Mn2Au5 (C2/m): calculated and measured properties

Volume: expt.: 16.67 Å³/atom (diffraction) | calculated: DFT-PBE 17.04 Å³/atom; PET-OMat-S (machine-learned potential) 17.04 Å³/atom; DFT-r2SCAN 16.84 Å³/atom; DFT-PBEsol 16.39 Å³/atom